Simulation summary

## 1T-zirconium(IV) telluride, point defect Y(Zr), 1/9 substitution
r2SCAN+D3(BJ) results
substitution energy: -0.74 eV

## Zr2BiO2 (space group I4/mmm), (101) surface, 7.1 Å film
DFT-PBEsol results
work function: 2.68 eV

## CuMn4Ti5 (space group P4/mmm, tetragonal)
DFT-r2SCAN results
remark: doubtful
volume: 13.8 Å³/atom

## Ti2NbZn (space group P4/mmm)
HSE12s results
density of states within about 0.4 eV of the Fermi level: 0.749 states/eV per atom

## ordered Sc0.75Ga0.25N (space group C2/m, monoclinic), neutral point defect V(N) (next to 1 Ga and 5 Sc), 32-atom supercell, referenced to the pure elements
DFT-HSE06 results
remark: doubtful: it includes the strain energy of another functional's geometry
defect formation energy: 3.70 eV

## layered hexagonal MoMgN2, point defect Ca(Mg), 1/8 substitution
SevenNet-0 (machine-learned potential) results
substitution energy: -0.32 eV

## InBN2 (space group I-42d), (110) surface, 4.8 Å film
DFT (LDA) results
remark: doubtful: it includes the strain energy of another functional's geometry
surface energy: 1.48 J/m2

## CsBrF (space group I4/mmm, tetragonal)
DFT-PBEsol results
calculated band gap: 2.59 eV

## Ni3Sn4 (space group R-3m)
DFT-HSE06 results
remark: doubtful: it includes the strain energy of another functional's geometry
energy of formation: -0.23 eV/atom
expt.: Ni3Sn4 (C2/m): formation enthalpy = -168 kJ/mol (solution calorimetry in liquid tin)

## Ca2IrSn8 (space group P4/mmm)
DFT-HSE06 results
density of states within about 0.4 eV of the Fermi level: 0.314 states/eV per atom

## TlCdCrCl6 (space group P312), (11-20) surface, 13.0 Å film
DFT-r2SCAN results
ionization energy: 7.17 eV

## Sc5As4Se (space group Immm, orthorhombic)
DFT (LDA) results
density of states within about 0.4 eV of the Fermi level: 0.241 states/eV per atom

## B2 CuPd (space group Pm-3m, cubic), point defect Re(Cu), 1/16 substitution
DFT-PBEsol results
density of states within about 0.4 eV of the Fermi level: 0.576 states/eV per atom

## PdCoGe4 (space group R-3m, rhombohedral), neutral point defect Pd(Co), 24-atom supercell, referenced to the pure elements
MACE-MPA-0 (machine-learned potential) results
defect formation energy: 0.05 eV

## Pt3V2S3Se7 (space group Cm, monoclinic), 2D sheet, 2 ML
r2SCAN+D3(BJ) results
remark: doubtful
ionization energy: 5.39 eV

## SnPd2Se3 (space group P-3m1, trigonal), (0001) surface, 10.0 Å slab
r2SCAN+SOC results
density of states within about 0.2 eV of the Fermi level: 0.601 states/eV per atom